Simulation summary

trigonal WMoS2Se2 (P3m1, No. 156) by GFN1-xTB (tight binding) -> computed min. direct gap 1.304 eV; vs expt.: WMoS2Se2 (alloy, P63/mmc): optical gap 1.74 eV (nanostructure, UV-Vis absorbance)
trigonal Mo2SSe2Te (P3m1, No. 156), biaxially strained by +1% in the (0001) plane by HSE06@PBE -> computed min. direct gap 1.897 eV
Na2NiO2 (P21/m) by r2SCAN meta-GGA -> computed min. direct gap 1.349 eV
ZnCd5Te6 (P31m), +2% biaxial strain in the (0001) plane by HSEsol -> computed min. direct gap 1.341 eV
Ga2Al4As3Sb3 (Cm), +4.5% shear strain between [100] and [010] by GGA-PBEsol -> computed min. direct gap 0.304 eV
RuSe2 (Pnnm), -1.6% uniaxial strain along [010] by TASK -> computed min. direct gap 1.423 eV
orthorhombic SiC3 (Imm2, No. 44) by PW91 -> computed min. direct gap 1.191 eV
tetragonal NaAgF2 (P4/mmm, No. 123) by HSE06@PBE -> computed min. direct gap 4.053 eV
brannerite-type ThTi2O6 by HSE03 -> computed min. direct gap 4.681 eV
rhombohedral LiPF6 (R-3, No. 148) by GW (G0W0@PBEsol) -> computed min. direct gap 12.72 eV
trigonal In2AlAs3 (P3m1, No. 156) by r2SCAN meta-GGA -> computed min. direct gap 0.469 eV
hexagonal CuGaS2 (P63/mmc, No. 194) by HSE06 hybrid DFT -> computed min. direct gap 1.636 eV; vs expt.: CuGaS2 (I-42d): band gap 2.4 eV
PbFCl-type SrFCl by r2SCAN meta-GGA -> computed min. direct gap 6.488 eV
rhombohedral InGaZnO4 (R3m, No. 160), biaxially strained by +1.6% in the (0001) plane, cell otherwise fixed by RPBE -> computed min. direct gap 1.233 eV; vs expt.: unstrained InGaZnO4 (R-3m): band gap 3.27 eV (powder, optical gap)
α-MnTe (P63/mmc, No. 194), biaxially strained by -3% in the (0001) plane by SCAN -> computed min. direct gap 1.032 eV; vs expt.: unstrained MnTe (NiAs type, P63/mmc): smallest direct gap 1.3 eV (approximate)
orthorhombic GeSnO3 (Amm2, No. 38) by GGA-PBE -> computed min. direct gap 2.256 eV